{"formula": "RuAsSe (010) surface", "sg": "P21", "xc": "r²SCAN+rVV10", "remark": "may be polar", "surface energy [J m⁻²]": 1.52}
{"formula": "FeB-type HfSi", "xc": "r²SCAN", "average volume per atom [A^3/atom]": 16.9, "expt.": "volume 16.97 Å³/atom (diffraction)"}
{"formula": "CrFeB4 (100) surface", "sg": "Pmmn", "xc": "r²SCAN", "surface energy [J m⁻²]": 2.99}
{"formula": "Ti2InB2", "sg": "P-6m2", "xc": "r²SCAN", "K0 [GPa]": 156}
{"formula": "Sr2Pt", "sg": "I4/mcm", "xc": "r²SCAN", "E_form [eV atom⁻¹]": -0.63}
{"formula": "WMoO6", "sg": "P-1", "case": "gap: HSE06, wavelength: 248, period: 100, width: 27, height: 150", "xc": "r²SCAN+U with the gap of HSE06, with independent particles", "optical constant n of the film at a wavelength of 248 nm": 2.81, "film k at 248 nm": 1.56}
{"formula": "Ti2SiN", "sg": "R-3m", "xc": "r²SCAN", "E_form [eV atom⁻¹]": -1.19}
{"formula": "LiIrTe", "sg": "P63/mmc", "xc": "r²SCAN+rVV10", "E_form [eV atom⁻¹]": 0.01}
{"formula": "rock-salt SiC", "sg": "Fm-3m", "xc": "r²SCAN", "E_form [eV atom⁻¹]": 0.54, "expt.": "SiC (β, cubic, F-43m): formation enthalpy -65.3 kJ/mol (298 K)"}
{"formula": "rock-salt HfN", "xc": "r²SCAN", "net magnetization [μB per atom]": 0.00}
{"formula": "monoclinic ZnWO4", "xc": "HSE", "BTE-calculated a-axis lattice thermal conductivity κL at room temperature at the HSE06 level [W/(m·K)]": 3.55, "BTE-calculated LTC along the b axis at room temperature using HSE06 [W/(m·K)]": 1.94, "c-axis κl at room temperature obtained by solving the BTE at the HSE06 level [W/(m·K)]": 5.44, "HSE06 BTE mean free path Λ50 at 50% thermal conductivity accumulation at room temperature [nm]": 8.1, "average lattice thermal conductivity without isotope scattering at room temperature from the Boltzmann transport equation using HSE06 [W/(m·K)]": 3.67, "HSE06-BTE ratio of four-phonon to total scattering for heat-conducting modes at room temperature [%]": 11.3, "expt.": "thermal conductivity 4.54 W/(m K) (along c, 300 K, steady-state longitudinal heat flow)"}
{"formula": "MgCo2Ti9I6", "sg": "Pmm2", "xc": "r²SCAN", "remark": "the magnetic order is undecided", "net magnetization [μB per atom]": 0.13}
{"formula": "Na2Cu2TiSe4", "sg": "P42/mcm", "xc": "r²SCAN+rVV10", "calculated band gap [eV]": 1.17}
{"formula": "Li4RhN2", "sg": "P63/mmc", "xc": "r²SCAN", "K0 [GPa]": 75}
{"formula": "WAl2C2", "sg": "P63/mmc", "xc": "HSE", "density ρ [g/cm^3]": 7.80, "energy relative to the most stable decomposition products [meV/atom]": 195}
{"formula": "WON", "sg": "P21/c", "xc": "HSE", "calculated direct band gap [eV]": 1.43, "calculated Eg^SOC [eV]": 0.78}
{"formula": "Nb4C3S", "sg": "P63/mmc", "xc": "r²SCAN", "E_form [eV atom⁻¹]": -0.78}
{"formula": "Cs2Ba4Zn5Sn29", "sg": "R3", "case": "temperature: 300", "xc": "Boltzmann equation in r²SCAN+rVV10", "directionally averaged lattice thermal conductivity κL at room temperature from the r2SCAN phonon BTE [W/(m·K)]": 0.55, "smallest principal value of the lattice thermal conductivity tensor at room temperature from the Boltzmann transport equation with r²SCAN [W/(m·K)]": 0.54, "κL anisotropy (max/min) at room temperature from the r²SCAN phonon BTE": 1.03, "mean relative phonon linewidth at room temperature (dispersion-corrected r2SCAN) [%]": 4.0, "coherence fraction κC/(κP + κC) at room temperature in vdW-corrected r2SCAN [%]": 26}
{"formula": "ZnTaO3", "sg": "P-1", "xc": "the Bethe-Salpeter equation (on r²SCAN's bands, from G0W0's gap)", "calculated excitation energy of the lowest bright exciton (using the G0W0 quasiparticle gap) [eV]": 2.95}
{"formula": "MgTaNb2O3", "sg": "P4/mmm", "xc": "r²SCAN", "average volume per atom [A^3/atom]": 11.8}
{"formula": "LiY2AlB8", "sg": "Amm2", "case": "(100) surface", "xc": "r²SCAN", "surface energy [J m⁻²]": 2.22}
{"formula": "Na2BiSbSe4 (011) surface", "sg": "P21/m", "xc": "r²SCAN", "surface energy [J m⁻²]": 0.30}
{"formula": "V3O7", "sg": "I4/mmm", "xc": "r²SCAN", "average volume per atom [A^3/atom]": 11.6}
{"formula": "BeB4", "sg": "Im-3m", "xc": "r²SCAN", "average volume per atom [A^3/atom]": 7.0}